DFT results

Ca2BiIO6 (R3)
functional: DFT-PBEsol
static permittivity: 26.5

zinc-blende ZnS (F-43m)
functional: PBEsol+U+D3(BJ)-ATM
static permittivity: 8.5
experiment: static permittivity = 8.9 (300 K, oscillator fit to infrared reflectivity)

Sr3Ca3SnS8 (#166), -1.5% uniaxial deformation along [11-20]
functional: DFT-r2SCAN
static permittivity: 10.1

Be4Se3O (P-43m), -1% uniaxial strain along [110]
functional: DFT-r2SCAN
static permittivity: 9.7

Sr2AlO3H (#107), ε_biax = +1.5% in the (110) plane
functional: DFT-r2SCAN
static permittivity: 11.8

Cs2SnCl4Br2 (#12)
functional: r2SCAN+D3(BJ)
static permittivity: 6.1

BeZn3Te4 (R3m), +2.25% shear strain between [1-100] and [0001]
functional: DFT-r2SCAN
static permittivity: 10.0

ordered Sr0.75Ca0.25O (#215)
functional: DFT-PBEsol
static permittivity: 7.2

ilmenite-type sodium niobate, ε_biax = +2% in the (0001) plane
functional: DFT-r2SCAN
static permittivity: 15.1
experiment: unstrained NaNbO3 (perovskite, Pbcm): static permittivity = 350

Rb2TeCl4I2 (I4/mmm), at 4.5 GPa
functional: DFT-r2SCAN
static permittivity: 9.1

ordered BeZnS0.5Te1.5 (#25)
functional: BLYP+D4
static permittivity: 10.3

ordered BaS0.25Se0.75 (#65), (100)-plane biaxial strain: +2.4%, cell clamped out of plane
functional: DFT-r2SCAN
static permittivity: 14.3

KPtO6I (#149), ε_biax = +0.75% in the (11-20) plane
functional: DFT-r2SCAN
static permittivity: 6.9

ordered Na3AlAs1.5P0.5 (#8)
functional: DFT-r2SCAN
static permittivity: 15.4

strontium metatantalate (SrTa2O6) (#12)
functional: DFT-r2SCAN
static permittivity: 12.2
experiment: SrTa2O6 (phase not stated): static permittivity = 110

BeInAlSe4 (#82)
functional: DFT-r2SCAN
static permittivity: 9.1